Crystal, Symmetry, Case, Functional, Remark, Result, expt.
triclinic Y4Zn2Ge2AsN7, "P1, No. 1", pair arrangement: intermediate, r2SCAN meta-GGA, "doubtful: the cells may differ in a second way, such as a distortion that only some of them made, so their differences needn't come from the stated change", calculated max. energy gap near E_F 1.367 eV; calculated energy gap between occupied and unoccupied states 1.367 eV, -
monoclinic Sb2SeTe2, "C2/m, No. 12", -, PET-OMAD-S+D3(BJ) (machine-learned potential), -, bulk modulus 46 GPa, "Sb2SeTe2 (R-3m): bulk modulus 44 GPa (powder, high-pressure X-ray diffraction)"